DFT results

When C2GePbSi16 [Cm] is calculated with WC, the theoretical bandgap is 0.0 eV.

When the (10-10) surface of Nb2RuAl3 [P63/mmc] (13.4 Å film) is calculated with hybrid DFT (HSE06), the theoretical bandgap is 0.0 eV.

When NaO [P-6m2] is calculated with hybrid DFT (HSE06), the theoretical bandgap is 3.5 eV.

When half-Heusler GeNiZr [F-43m] is calculated with DFT (LDA), the theoretical bandgap is 0.8 eV.

When a two-dimensional crystal of AsSiTe2Ti2 [P-4m2] (3L) is calculated with HSE06+D3(BJ), the theoretical bandgap is 0.0 eV.

When scheelite-type LuVO4 [I41/a] is calculated with HSE12s, the theoretical bandgap is 4.6 eV. In experiments on LuVO4 (I41/amd), the band gap is 3.8 eV (single crystal).

We ran evGW@r²SCAN on Ge4SeTe2S [Cm] (remark: doubtful) and found that its theoretical bandgap is 0.2 eV.

We ran DFT-PBEsol on In5Sn(10-10) surface [R32] (9.9 Å thick film) and found that its theoretical bandgap is 0.0 eV.

We ran DFT (LDA) on NZr3 [P-31c] and found that its theoretical bandgap is 0.0 eV.

When the (110) surface of RaF2 [Fm-3m] (11.2 Å film) is calculated with r²SCAN+D4+SOC, the theoretical bandgap is 5.9 eV.

When CdKSnTe4Tl(010) surface [I222] (8.4 Å thick film) is calculated with HISS, the theoretical bandgap is 2.4 eV.

When ordered BaMg0.5Zn0.5Ge [C2/m] is calculated with HSEsol, the theoretical bandgap is 0.0 eV.

We ran HSE12 on the (100) surface of Ag2CdGeS4 [I-42m] (13.9 Å film) and found that its theoretical bandgap is 2.0 eV. In experiments on bulk Ag2CdGeS4 (Pna21), the band gap is 2.32 eV (UV/vis/NIR diffuse reflectance).

When F6K2Ni(111) surface [Fm-3m] (14.0 Å thick film) is calculated with DFT (r2SCAN), the theoretical bandgap is 2.5 eV.

We ran HSE06+D3 on HgSe2Te [C2/m] and found that its theoretical bandgap is 1.0 eV.

When NbPd2(010) surface [Immm] (9.8 Å thick film) is calculated with DFT (r2SCAN), the theoretical bandgap is 0.0 eV.